Computed values

Pd3Pt3SiBi2 (space group P-62m)
functional: LDA
mean atomic volume: 17.0 Å³/atom

K2MgGe (space group Cmcm)
functional: r2SCANh
mean atomic volume: 34.9 Å³/atom

KFeAs2O7 (space group P21/c)
functional: r2SCAN+U
mean atomic volume: 14.6 Å³/atom

V4HgC2 (space group P-3m1)
functional: r²SCAN
mean atomic volume: 12.2 Å³/atom

Ba7AgNb16O48 (space group Pm)
functional: r2SCANh
mean atomic volume: 13.7 Å³/atom

Ni6ZnGa3 (space group P21/m)
functional: r²SCAN
mean atomic volume: 11.5 Å³/atom

Cd3AsCl3 (space group Pnma)
functional: r2SCAN+rVV10
mean atomic volume: 26.7 Å³/atom
experimental value: volume = 26.93 Å³/atom (diffraction)

K6MnSe4 (space group P63mc)
functional: r2SCAN+rVV10
mean atomic volume: 32.1 Å³/atom
experimental value: volume = 32.69 Å³/atom (diffraction)

LaYCo (space group Immm)
functional: r²SCAN
mean atomic volume: 27.2 Å³/atom

K2Pb2O3 (space group I213)
functional: vdW-DF-cx
mean atomic volume: 21.2 Å³/atom
experimental value: volume = 21.31 Å³/atom (diffraction)

CdAlAsS (space group Pmn21)
functional: r²SCAN
mean atomic volume: 23.8 Å³/atom

Na2Ba3Sr3Ca2B6N12 (space group R-3m)
functional: HSE06
mean atomic volume: 16.0 Å³/atom

Ti4Al2ON (space group P-3m1)
functional: r²SCAN
mean atomic volume: 12.9 Å³/atom

In2Hf8N9 (space group R-3m)
functional: r²SCAN
mean atomic volume: 13.2 Å³/atom

Sr5Ca2Mg4O5N4 (space group R3m)
functional: r²SCAN
mean atomic volume: 15.1 Å³/atom

Li16La7Co8InH64 (space group P-3m1)
functional: r²SCAN
mean atomic volume: 8.5 Å³/atom